Calculated properties

We ran N12 on Fr2RbBiH6 [Fm-3m] and found that its m_h* (harmonic average over directions) is 1.039 m₀.

We ran DFT-r2SCAN on tetragonal CsRbGeBr₄ [#107] (+1% biaxial strain in the (110) plane) and found that its strain perpendicular to the (110) plane is -0.744 %.

We ran DFT (LDA) on Y6Zn2Al3In [I4mm] (remark: doubtful: it includes the strain energy of another functional's geometry) and found that its E_f is -0.43 eV/atom.

We ran MACE-MPA-0 (machine-learned potential) on cubic TiNbMo₄ [#216] and found that its average volume per atom is 16.8 A^3/atom.

We ran DFT-HSE06 on scheelite-type CaMoO4 [I41/a] (+2% uniaxial strain along [001]) and found that its calculated minimum direct band gap is 4.902 eV. As measured, unstrained CaMoO4 (I41/a) has a band gap of 4.76 eV (single crystal, optical absorption edge).

When orthorhombic ScIn₂N₃ [#44] is calculated with PET-OMAD-S (machine-learned potential), the bulk elastic modulus is 134 GPa.

When Ag2HgSiS3Te [Cm] is calculated with DFT-PBEsol (remark: without LO-TO splitting), the ω_max(Γ) is 493 1/cm.

We ran DFT-PBEsol on orthorhombic Co₄Ni [#71] and found that its bulk elastic modulus is 241 GPa.

We ran MACE-MPA-0 (machine-learned potential) on ZnSnSb2 [Cm] and found that its average volume per atom is 32.2 A^3/atom.

When tetragonal Ir₅Ru₃ [#123] is calculated with DFT-PBEsol, the bulk elastic modulus is 374 GPa.

We ran PET-OMAD-S (machine-learned potential) on AuCu2VSe4 [P-42m] and found that its bulk elastic modulus is 37 GPa.

We ran DFT-PBEsol on wurtzite CdSe [#186] (+2.25% shear strain between [1-100] and [0001]) (remark: without LO-TO splitting) and found that its ω_max(Γ) is 184 1/cm.

When LuCuOTe [P4/nmm] is calculated with HISS, the effective mass of electrons is 2.44 m₀.

We ran vdW-DF-cx on monoclinic MgMoSe₄ [#15] and found that its E_f is -0.50 eV/atom.

When rhombohedral Ba₂AgCu [#160] (-2% biaxial strain in the (11-20) plane) is calculated with MACE-MPA-0 (machine-learned potential), the average volume per atom is 39.4 A^3/atom.

When orthorhombic TaNb₃Ni₂ [#38] is calculated with HISS, the density of states within about 0.2 eV of the Fermi energy is 0.609 states/eV per atom.

When trigonal CaInVF₆ [#149] (-1.5% uniaxial strain along [0001]) is calculated with HSEsol, the net spin moment is 0.22 μ_B/atom.

When orthorhombic Mg₅TeSe₄ [#71] is calculated with optB86b-vdW (remark: doubtful: it includes the strain energy of another functional's geometry), the E_f is -1.20 eV/atom.

We ran DFT-PBEsol on cubic MnNi₃S₄ [#215] (-1.5% biaxial strain in the (110) plane) and found that its lowest Γ-point phonon frequency excluding acoustic modes (imaginary reported as negative) is 118.2 1/cm.

We ran optB88-vdW on CsIrTe2 [P63/mmc] and found that its bulk elastic modulus is 48 GPa.

We ran DFT-HSE06 on rhombohedral V₅Si [#166] and found that its average volume per atom is 13.0 A^3/atom.

When CdHfN2 [R-3m] is calculated with DFT-HSE06 (remark: without LO-TO splitting), the ω_max(Γ) is 622 1/cm.

We ran DFT-PBEsol on tetragonal CdGeN₂ [#122] and found that its average volume per atom is 13.0 A^3/atom.

We ran r2SCAN+D3(BJ) on gamma-nitrogen (N) (at 3 GPa) and found that its lowest Γ-point phonon frequency excluding acoustic modes (imaginary reported as negative) is 98.58 1/cm.

We ran PET-OMAD-S (machine-learned potential) on ZnY2ScN [P4/mmm] and found that its average volume per atom is 19.4 A^3/atom.

We ran PET-OMat-S (machine-learned potential) on hexagonal CaBi [#194] (+0.8% biaxial strain in the (0001) plane) (remark: without LO-TO splitting) and found that its ω_max(Γ) is 178 1/cm.

We ran DFT-r2SCAN on orthorhombic GaAl₂Sb₃ [#21] and found that its density is 4.623 g cm⁻³, its mean nearest-neighbor separation is 2.666 Å, its lattice constant a is 6.164 Å, its unit-cell edge length b is 18.49 Å, its cell length c is 6.164 Å and its mean distance d_avg of the 4 nearest atoms from the Sb site is 2.669 Å.

When tetragonal PtCo₃Al₄ [#123] is calculated with DFT-HSE06, the density of states within about 0.2 eV of the Fermi energy is 0.141 states/eV per atom, the arithmetic mean of the Voigt and Reuss shear moduli is 125.0 GPa, the VRH-averaged elastic modulus E is 311.2 GPa, the C11 is 407.4 GPa, the C12 is 79.85 GPa and the C13 is 133.5 GPa.

We ran PET-MAD-S 1.6 (machine-learned potential) on Hf5C2Ge2Sn [R3m] and found that its lowest Γ-point phonon frequency excluding acoustic modes (imaginary reported as negative) is -47.46 1/cm.

We ran DFT-PBEsol on monoclinic In₂Al [#12] and found that its average volume per atom is 22.7 A^3/atom.

We ran DFT (LDA) on gamma TiAl (remark: without LO-TO splitting) and found that its ω_max(Γ) is 319 1/cm.

When tetragonal CuTi₂As₃ [#115] is calculated with DFT (LDA), the E_f is -0.63 eV/atom.